Task: estimate the LDA result for Fe$_{2}$PtPd in P4/mmm.
Answer: net moment 1.64 μB/atom

Q: What does PBE give for wurtzite HgSe in P63mc (remark: doubtful)?
A: The shear modulus (Hill average) is 12.40 GPa, the Young's modulus (Hill average) is 33.88 GPa, the elastic constant C11 is 59.68 GPa, the elastic constant C12 is 38.73 GPa, the elastic constant C13 is 27.94 GPa and the elastic constant C33 is 71.46 GPa.
When HgSe (F-43m) is measured, the shear modulus is 14.8 GPa (isotropic average of measured elastic constants).